DFT results

[r2SCAN meta-GGA] Au2Ag7 in P-31m: lattice constant a = 5.038 Å, lattice constant c = 7.083 Å
[r2SCAN meta-GGA] Sc2AsS in R-3m, La_Sc, 1/14 substitution: substitution energy = 0.20 eV
[HSE06 hybrid DFT] WMo4S4Se6, As_S (site 4 of 4) in a sheet, x_As = 25% (remark: doubtful: the k-mesh, or the interpolation on it, may be too coarse): computed widest gap near the Fermi level = 1.185 eV, computed gap between filled and empty levels = 0.000 eV, net spin moment of the cell = 0.000 μB
[r2SCAN+rVV10] gurimite (barium orthovanadate): computed widest gap near the Fermi level = 4.198 eV, computed gap between filled and empty levels = 4.198 eV; vs lab value: band gap = 3.8 eV (powder, diffuse reflectance)
[r2SCAN+rVV10] Ni2AgCuIn8 in P422: density of states within about 0.4 eV of the Fermi level = 0.411 states/eV per atom
[DFT (PBEsol)] Mg2HgZnS4 in I-42m: lowest optical phonon at the zone centre (negative if imaginary) = 49.87 cm⁻¹
[BEEF-vdW] Ti2NbSi6 (001) in C222, 6.6 Å thin film: work function = 4.12 eV
[HSE06 hybrid DFT] GdTe3 (gadolinium tritelluride), Br_Te (6-fold site) in a sheet, 1/24 substitution (remark: doubtful): work function = 4.98 eV